Within PBEsol+DMFT, tetragonal TiNi₂Pt in #123 (+3% biaxial strain in the (001) plane) is found to have a largest local d moment surviving at long times in the paramagnet of 0.100 Bohr magnetons, a highest instantaneous on-site magnetic moment of the d electrons of 1.593 Bohr magnetons and a mass enhancement m*/m of 1.244.

Ni8CuRhAl10 in I4/mmm (+4.5% biaxial strain in the (001) plane) was studied in GGA-PBEsol, where its near-Fermi-level density of states (DOS, window half-width ≈ 0.4 eV) equals 0.423 states/eV per atom, its strain energy equals 24.94 meV per atom and its mean in-plane stress σ∥ (positive = tensile) equals 7.736 GPa.

Hf2TaNbCr8 in P-4m2 was studied in GGA-PBEsol, where its calculated band gap equals 0.00 eV.

C10H12N2O4 in P-1 was studied in HSE06+D3, where its calculated smallest valence-to-conduction band gap at the same k-point equals 5.329 eV and its hole eff. mass (directional harmonic avg.) equals 1.964 m0.

tetragonal Cu₃AsSe₄ in #121 (+1.5% biaxial strain in the (110) plane) was studied in r²SCAN, where its lattice constant a equals 5.573 Å, its c equals 11.22 Å, its density ρ equals 5.543 g/cc, its average distance from each atom to its closest neighbor equals 2.404 Å, its minimum first-shell coordination distance d_min of Se equals 2.392 Å and its longest Se–X distance (X = first-shell neighbor) equals 2.481 Å. In experiments on unstrained Cu3AsSe4 (I-42m), a = 5.57, c = 10.957 Å (298 K) and the density is 5.61 g/cm³.

orthorhombic Ti₅Ni₃Pd₃Al in #44 was studied in PET-OMat-S (machine-learned potential), where its V/N equals 14.4 Å3/atom.

tetragonal CuGaBr₄ in #82 was studied in GGA-PBEsol, where its VRH shear modulus G equals 6.53 GPa, its Young's modulus E in the Hill approximation equals 15.64 GPa, its elastic constant C11 equals 13.47 GPa, its elastic constant C12 equals 1.81 GPa and its elastic constant C13 equals 8.86 GPa.

Nb5Mo3 in P4/mmm was studied in LDA, where its spectral reflectance at 589 nm equals 61.19 %, its n at 589 nm equals 3.671, its extinction coefficient κ (λ = 589 nm) equals 4.002, its n at 193 nm equals 0.953 and its extinction coefficient κ (λ = 193 nm) equals 3.126.

Within r²SCAN, tetragonal Hf₃Mn₂Pd in #123 is found to have a lattice constant a of 3.189 Å, a c of 9.596 Å, a density ρ of 12.79 g/cc and an average distance from each atom to its closest neighbor of 2.715 Å.

Within r²SCAN, Sc3PSe2 in C2/c (on the lattice of Sc3PS2) is found to have a near-Fermi-level density of states (DOS, window half-width ≈ 0.4 eV) of 0.388 states/eV per atom.

tetragonal ScSb in #123 was studied in PET-OMat-S (machine-learned potential), where its V/N equals 23.6 Å3/atom. In experiments on ScSb (Fm-3m), the volume is 25.05 Å³/atom (diffraction).

hexagonal CoNi₂InSb in #187 (-0.75% uniaxial strain along [1-100]) was studied in r²SCAN, where its lattice constant a equals 4.121 Å, its c equals 5.157 Å, its density ρ equals 8.986 g/cc, its average distance from each atom to its closest neighbor equals 2.468 Å, its minimum first-shell coordination distance d_min of In equals 2.579 Å and its longest In–X distance (X = first-shell neighbor) equals 2.734 Å.

Within GGA-PBEsol, monoclinic KCoSe₂ in #15 (remark: not the ground state) is found to have a ΔEf of -0.57 eV per atom.

chalcopyrite ZnSiAs₂ (+2.4% uniaxial strain along [001]) was studied in GGA-PBEsol, where its V/N equals 21.6 Å3/atom.

Within GGA-PBEsol, tetragonal Fe₂CoPd₉ in #123 (+2.25% shear strain between [001] and [100]) is found to have a calculated band gap of 0.00 eV.

orthorhombic Cs₂PdF₃Br in #38 was studied in HSE, where its lattice constant a equals 4.169 Å, its b lattice parameter equals 10.71 Å, its c equals 8.584 Å, its density ρ equals 4.411 g/cc and its average distance from each atom to its closest neighbor equals 2.349 Å.